Computed values

Within r2SCAN, a neutral vacancy on the N sublattice (V_N) (site 1 of 8) in In₂Ga₃Al₃N₈ (Cm, No. 8) (32-atom simulation cell) is found to have a theoretical largest gap near EF of 1.508 eV and a theoretical energy separation between the highest filled and lowest empty states of 0.000 eV.
Pb₃SnSe₃Te (Amm2, No. 38) was studied in HSE06, where its theoretical largest gap near EF equals 0.239 eV and its theoretical energy separation between the highest filled and lowest empty states equals 0.239 eV.
Within DD-RSH-CAM, S on the O site (S_O) in RaSrNiWO₆ (F4̄3m, No. 216) (on 1 of 24 sublattice sites) (remark: not the ground state) is found to have a theoretical largest gap near EF of 3.874 eV, a theoretical energy separation between the highest filled and lowest empty states of 3.874 eV, a net magnetic moment of the simulation cell (spin only) of 8 μB and a maximum spin magnetic moment on a single atom of 1.871 μB.
NaH₂S₂O₄ (C2, No. 5) was studied in LDA, where its theoretical largest gap near EF equals 3.530 eV and its theoretical energy separation between the highest filled and lowest empty states equals 3.530 eV.
Within r²SCANh, CsC (Pnma, No. 62) is found to have a theoretical largest gap near EF of 4.144 eV and a theoretical energy separation between the highest filled and lowest empty states of 4.144 eV.
A neutral vacancy on the Sn sublattice (V_Sn) in orthorhombic cadmium stannate (28-atom simulation cell) was studied in HSE06 (remark: doubtful), where its theoretical largest gap near EF equals 0.710 eV.
Within revM06, S on the Te site (S_Te) in BeCd₃Te₄ (P4̄3m, No. 215) (on 1 of 16 sublattice sites) is found to have a theoretical largest gap near EF of 3.410 eV and a theoretical energy separation between the highest filled and lowest empty states of 3.410 eV.
SrI2 (Pbca) was studied in LDA, where its theoretical largest gap near EF equals 3.569 eV and its theoretical energy separation between the highest filled and lowest empty states equals 3.569 eV.
Within HSE06, Ge on the Se site (Ge_Se) in Ga₂Se₂Te (I4₁md, No. 109) (on 1 of 16 sublattice sites) is found to have a theoretical largest gap near EF of 2.460 eV and a theoretical energy separation between the highest filled and lowest empty states of 2.460 eV.
P on the S site (P_S) (site 1 of 3) in Zn₂SSe (Pmm2, No. 25) (on 1 of 6 sublattice sites) was studied in r2SCAN, where its theoretical largest gap near EF equals 2.065 eV and its theoretical energy separation between the highest filled and lowest empty states equals 0.000 eV.
W on the Sn site (W_Sn) in strontium orthostannate (Sr₂SnO₄) (P4₂/ncm, No. 138) (on 1 of 4 sublattice sites) was studied in sX-LDA, where its theoretical largest gap near EF equals 2.591 eV, its theoretical energy separation between the highest filled and lowest empty states equals 1.152 eV, its net magnetic moment of the simulation cell (spin only) equals 2 μB and its maximum spin magnetic moment on a single atom equals 1.594 μB. Experimentally, undoped Sr2SnO4 (Cmce) has an optical gap of 4.6 eV (roughly, at an unstated temperature, by optical absorption).
Within r2SCAN, neutral antisite Au on the Bi sublattice (Au_Bi) in K₅AuBi₂ (R3̄m, No. 166) (32-atom simulation cell) (remark: doubtful: the moment doesn't fit the electron count, so bands are partly filled on this k-mesh) is found to have a theoretical largest gap near EF of 0.315 eV and a theoretical energy separation between the highest filled and lowest empty states of 0.000 eV.
Sc on the Sn site (Sc_Sn) in stannite copper cadmium tin selenide (on 1 of 4 sublattice sites) was studied in HSE06 (remark: doubtful), where its theoretical largest gap near EF equals 0.885 eV. Experiment gives undoped Cu2CdSnSe4 (I-42m) a band gap of 0.96 eV.
Within DD-RSH-CAM, Ge on the S site (Ge_S) (site 1 of 3) in monoclinic gallium(III) sulfide (Cc, No. 9) (on 1 of 24 sublattice sites) (remark: doubtful) is found to have a theoretical largest gap near EF of 1.867 eV. In experiments on undoped Ga2S3 (Cc), the band gap is 2.8 eV.
Neutral antisite Zn on the Na sublattice (Zn_Na) in K₃NaZn₂Sn₂ (Pm, No. 6) (32-atom simulation cell) was studied in HSE06, where its theoretical largest gap near EF equals 0.362 eV and its theoretical energy separation between the highest filled and lowest empty states equals 0.000 eV.
SrYCuS₃ (P2₁/m, No. 11) was studied in r2SCAN, where its theoretical largest gap near EF equals 0.969 eV and its theoretical energy separation between the highest filled and lowest empty states equals 0.969 eV.
Within GAM, Sn on the In site (Sn_In) (next to 1 As and 3 Sb) in In₂Al₄AsSb₅ (P1, No. 1) (on 1 of 4 sublattice sites) is found to have a theoretical largest gap near EF of 0.294 eV and a theoretical energy separation between the highest filled and lowest empty states of 0.000 eV.
Within PBEsol0, In on the Ga site (In_Ga) (next to 2 As and 2 Se) in AgGa₃As₂Se₂ (P4̄m2, No. 115) (on 1 of 12 sublattice sites) is found to have a theoretical largest gap near EF of 1.448 eV and a theoretical energy separation between the highest filled and lowest empty states of 1.448 eV.
Ni on the Ga site (Ni_Ga) (4-fold site) in beta-gallium oxide (C2/m, No. 12) (on 1 of 12 sublattice sites) was studied in r2SCAN, where its theoretical largest gap near EF equals 1.292 eV and its theoretical energy separation between the highest filled and lowest empty states equals 1.292 eV. Experimentally, undoped Ga2O3 (beta, monoclinic, C2/m) has a band gap of 4.6 eV (powder, 300 K, diffuse reflectance).
Ir substituting for Nb in KNbO3 (Amm2) (1 in 6) was studied in HSE06 (remark: doubtful), where its theoretical largest gap near EF equals 1.381 eV.
Co on the Ni site (Co_Ni) in Rb₂NiBr₄Cl₂ (I4/mmm, No. 139) (on 1 of 4 sublattice sites) was studied in HSE06 (remark: doubtful: the run may have ended in a false, metastable or unconverged electronic or spin state), where its theoretical largest gap near EF equals 0.333 eV, its theoretical energy separation between the highest filled and lowest empty states equals 0.000 eV, its net magnetic moment of the simulation cell (spin only) equals 0.500 μB and its maximum spin magnetic moment on a single atom equals 0.136 μB.
Within MS-B86bl, Sb substituting for As (next to 4 Ga) in Ga4AlP3As2 (Cm) (1 in 6) is found to have a theoretical largest gap near EF of 1.558 eV and a theoretical energy separation between the highest filled and lowest empty states of 1.558 eV.
Within HSE06, a nanosheet of InNbO₃ is found to have a theoretical largest gap near EF of 3.332 eV and a theoretical energy separation between the highest filled and lowest empty states of 3.332 eV.
Al₃AsSb₂ (P6₃mc, No. 186) was studied in DD-RSH-CAM, where its theoretical largest gap near EF equals 0.996 eV and its theoretical energy separation between the highest filled and lowest empty states equals 0.996 eV.
A neutral vacancy on the N sublattice (V_N) (site 1 of 5) in InGa₃AlN₅ (Imm2, No. 44) (50-atom simulation cell) was studied in HSE06, where its theoretical largest gap near EF equals 2.503 eV and its theoretical energy separation between the highest filled and lowest empty states equals 0.000 eV.
Within HSE06, Ga on the Si site (Ga_Si) in zinc silicate-V (Imma, No. 74) (on 1 of 4 sublattice sites) (remark: doubtful) is found to have a theoretical largest gap near EF of 3.319 eV, a net magnetic moment of the simulation cell (spin only) of 0.000 μB and a maximum spin magnetic moment on a single atom of 0.178 μB. When undoped Zn2SiO4 (willemite, R-3) is measured, the band gap is 5.4 eV.
Within BLYP, a neutral B interstitial in SiO2 (P1) (24-atom cell) is found to have a theoretical largest gap near EF of 3.422 eV and a theoretical energy separation between the highest filled and lowest empty states of 1.562 eV. In the lab, undoped SiO2 (amorphous, fused silica) shows a band gap of 8.7 eV.
Within sX-LDA, Si substituting for Pb in beta-PbO2 (P42/mnm) (1 in 8) is found to have a theoretical largest gap near EF of 0.310 eV and a theoretical energy separation between the highest filled and lowest empty states of 0.310 eV. In the lab, undoped PbO2 (β, P42/mnm) shows an optical gap of 1.7 eV.
Mn substituting for Fe in LiMgFeO3 (C2) (1 in 8) was studied in HSE06, where its theoretical largest gap near EF equals 2.933 eV, its theoretical energy separation between the highest filled and lowest empty states equals 2.933 eV, its net magnetic moment of the simulation cell (spin only) equals 1 μB and its maximum spin magnetic moment on a single atom equals 4.138 μB.
Within CAM-B3LYP, P on the O site (P_O) (next to 1 Ga and 2 Ge) in α-Ga₄GeO₈ (on 1 of 24 sublattice sites) is found to have a theoretical largest gap near EF of 5.058 eV, a theoretical energy separation between the highest filled and lowest empty states of 5.058 eV, a net magnetic moment of the simulation cell (spin only) of 1 μB and a maximum spin magnetic moment on a single atom of 0.462 μB.
Within HSE06, a neutral P vacancy in FrNa2P (Pmmn) (32-atom cell) is found to have a theoretical largest gap near EF of 0.619 eV and a theoretical energy separation between the highest filled and lowest empty states of 0.000 eV.
Within HSE06+D3(BJ), HfZr₂SnSe₈ (P3̄m1, No. 164) is found to have a theoretical largest gap near EF of 0.664 eV and a theoretical energy separation between the highest filled and lowest empty states of 0.664 eV.